Calculated properties

Q: What does OFR2 give for NbCrBa$_{2}$SO$_{5}$ [I4mm, No. 107] (remark: not the ground state)?
A: The maximum local spin moment is 2.727 μ_B.

Task: estimate the SevenNet-l3i5+D3(BJ) (machine-learned potential) result for stannite CdCu$_{2}$SiTe$_{4}$ [I-42m, No. 121] (under biaxial strain of +2% in the (110) plane).
Answer: V/N 27.9 Å³ per atom

Q: What does vdW-DF2 give for strontium nitride hydride [P-3m1, No. 164]?
A: The lowest Γ-point phonon frequency excluding acoustic modes (imaginary reported as negative) is 104.9 1/cm.

Q: What does MACE-MPA-0 (machine-learned potential) give for RuLa$_{2}$Se [P4/mmm, No. 123]?
A: The lowest Γ-point phonon frequency excluding acoustic modes (imaginary reported as negative) is -70.38 1/cm.

Task: estimate the r2SCAN result for molybdenum diarsenide [P6$_{3}$/mmc, No. 194].
Answer: V/N 19.1 Å³ per atom
In the lab, MoAs2 (C2) shows a volume of 16.77 Å³/atom (diffraction).

Task: estimate the r2SCAN result for ordered Sr$_{0.5}$Ca$_{0.5}$Br$_{2}$ [Cmmm, No. 65].
Answer: hole effective mass m$_{h}$* harmonically averaged over directions 1.880 m0

Task: estimate the HSE12+SOC result for ZnRh$_{2}$Mo [P4/mmm, No. 123].
Answer: lowest Γ-point phonon frequency excluding acoustic modes (imaginary reported as negative) 137.3 1/cm

Task: estimate the LDA (VWN) result for Al$_{6}$CuRu [Fm-3m, No. 225].
Answer: theoretical band gap E$_{g}$ 0.00 eV

Task: estimate the rVV10 result for BiScAs$_{2}$Se$_{4}$Te$_{2}$ [Cm, No. 8].
Answer: V/N 28.0 Å³ per atom

Task: estimate the TM result for CdO [Fm-3m] (+1.6% biaxial strain in the (001) plane, other dimensions held).
Answer: density of states within about 0.2 eV of the Fermi energy 0.238 states/eV per atom, ⟨v$_{F}$⟩ 2.117 10⁵ m/s, energy difference ΔE with respect to the unstrained lattice 6.228 meV atom⁻¹ and average in-plane normal stress (+ tensile, − compressive) 4.800 GPa

Task: estimate the PET-MAD-S 1.6 (machine-learned potential) result for Cu4SnBi [F-43m].
Answer: heat of formation 0.18 eV atom⁻¹

Q: What does HSE06 give for In$_{2}$CuAgSe$_{4}$ [I-4, No. 82] (+4.5% shear deformation between [001] and [100])?
A: The theoretical band gap E$_{g}$ is 0.79 eV.
Experiment gives In2CuAgSe4 (alloy, I-42d) a band gap of 1.14 eV (film, optical absorption).

Q: What does r2SCAN give for Si [Ia-3] (-1.5% uniaxial strain along [001]) (remark: without LO-TO splitting)?
A: The highest-frequency Γ mode without LO–TO splitting is 471 1/cm.
Experiment gives unstrained Si (diamond cubic, Fd-3m) a highest zone-centre phonon of 520 cm⁻¹ (single crystal, micro-Raman).

Q: What does LMBJ give for InTaSeCl$_{4}$ [C2, No. 5]?
A: The theoretical band gap E$_{g}$ is 1.79 eV.

Q: What does PET-OMAD-S (machine-learned potential) give for Cd$_{2}$MgSTe$_{2}$ [Cm, No. 8]?
A: The V/N is 30.3 Å³ per atom.

Task: estimate the r2SCAN result for ordered IrIn$_{0.5}$Ga$_{0.5}$ [P4/mmm, No. 123].
Answer: (ρλ)_ab 14.62 10⁻¹⁶ Ω m² and c-axis resistivity–mean free path product 8.531 10⁻¹⁶ Ω m²

Task: estimate the rVV10 result for α-tungsten hexachloride.
Answer: lowest Γ-point phonon frequency excluding acoustic modes (imaginary reported as negative) 74.47 1/cm

Q: What does LDA give for Ga$_{3}$InAsSb$_{3}$ [R3m, No. 160] (under biaxial strain of -4.5% in the (0001) plane)?
A: The density of states within about 0.2 eV of the Fermi energy is 0.109 states/eV per atom, the energy difference ΔE with respect to the unstrained lattice is 44.90 meV atom⁻¹ and the average in-plane normal stress (+ tensile, − compressive) is -5.968 GPa.

Task: estimate the r2SCAN result for YLa$_{3}$As$_{4}$ [Cmmm, No. 65].
Answer: V/N 28.5 Å³ per atom

Q: What does optB88-vdW give for In$_{5}$P$_{2}$As$_{2}$Sb [R3m, No. 160] (remark: doubtful: it includes the strain energy of another functional's geometry)?
A: The heat of formation is -0.17 eV atom⁻¹.

Task: estimate the LDA result for Al$_{3}$Au$_{2}$Sr [P6/mmm, No. 191].
Answer: V/N 19.0 Å³ per atom

Task: estimate the vdW-DF-C09 result for Pd2Ni [I4/mmm] (+3% uniaxial strain along [001]).
Answer: magnetization M 0.46 μB per atom

Q: What does PBEsol give for PbSrCl$_{4}$ [P4/mmm, No. 123]?
A: The bulk modulus K is 41 GPa.

Q: What does PET-OMAD-S (machine-learned potential) give for In$_{3}$NaP$_{2}$Se$_{2}$ [P-4m2, No. 115] (remark: without LO-TO splitting)?
A: The highest-frequency Γ mode without LO–TO splitting is 323 1/cm.